Simulation summary

When Al$_{4}$GaP$_{2}$Sb$_{3}$ (R3m) is calculated with PET-MAD-S 1.6 (machine-learned potential), the mean atomic volume is 25.6 Å^3/atom.

When sylvanite (AgAuTe$_{4}$) (-1.5% biaxial strain in the (100) plane) is calculated with PET-MAD-S 1.6 (machine-learned potential), the strain-induced change in total energy is 2.617 meV atom⁻¹ and the avg. in-plane stress (+ = tension) is -0.967 GPa.

We ran HSE on a two-dimensional structure of WTe$_{2}$ (tungsten ditelluride) and found that its valence band maximum below the vacuum level is 4.98 eV.

When HgS$_{2}$Zn (P2) is calculated with r²SCAN, the calculated minimum direct band gap is 0.866 eV.

We ran LAK on epsilon-dititanium nitride (P4$_{2}$/mnm) and found that its calculated electronic band gap is 0.00 eV.

We ran GGA-PBE on Hg3SSeTe (Imm2) and found that its D$_{calc}$ is 7.399 g cm⁻³, its mean distance to the closest neighbouring atom is 2.700 Å, its lattice parameter a is 4.475 Å, its cell parameter along the b axis is 4.476 Å, its c is 18.83 Å and its mean distance d$_{avg}$ of the 4 nearest atoms from the Hg site is 2.736 Å.

We ran SevenNet-l3i5 (machine-learned potential) on bct tin (I4/mmm) and found that its mean atomic volume is 28.1 Å^3/atom. As measured, it has a volume of 29.51 Å³/atom (diffraction).

When MoN$_{2}$W (P3m1) (P3m1 order with 6% unlike pairs) is calculated with rev-vdW-DF2, the calculated electronic band gap is 0.00 eV.